{"formula": "half-Heusler ScPdSb", "xc": "optB88-vdW", "volume [Å³/atom]": 21.9}
{"formula": "HfSiC2", "sg": "P-4m2", "case": "-2% biaxial strain in the (001) plane", "xc": "PBEsol", "volume [Å³/atom]": 12.7}
{"formula": "zinc-blende copper(I) iodide", "xc": "PET-OMat-S (machine-learned potential)", "volume [Å³/atom]": 27.8, "expt.": "volume 29.08 Å³/atom (diffraction)"}
{"formula": "antifluorite potassium selenide", "sg": "Fm-3m, #225", "case": "pressurized to 1 GPa", "xc": "LDA", "volume [Å³/atom]": 33.0, "expt.": "K2Se (Fm-3m) at ambient pressure: volume 37.69 Å³/atom (diffraction)"}